MgCl2·6H2O (C2/m): calculated and measured properties

Density. Calculations give 1.66 g/cm³ with r2SCAN+D3 and 1.67 g/cm³ with r2SCAN+rVV10. Experiment gives 1.569 g/cm³ (bischofite), 1.57 g/cm³ (given as specific gravity) and 1.56 g/cm³ (bischofite, observed).

Formation energy. Calculations give -1.269 eV/atom with r2SCAN+D3 and -1.277 eV/atom with r2SCAN+rVV10. Measurements give -2499 kJ/mol for MgCl2(H2O)6, or -1.2334 eV/atom (formation enthalpy, bischofite, 298 K), -2499 kJ/mol for MgCl2(H2O)6, or -1.233 eV/atom (formation enthalpy, bischofite, 298 K), -2499.6 kJ/mol for MgCl2(H2O)6, or -1.2336 eV/atom (formation enthalpy, monoclinic, 298 K) and -2497.8 kJ/mol for MgCl2(H2O)6, or -1.2328 eV/atom (formation enthalpy, 298 K).

Volume. Calculations give 9.65 Å³/atom with r2SCAN+D3 and 9.61 Å³/atom with r2SCAN+rVV10. In the lab it is 10.11 Å³/atom (diffraction).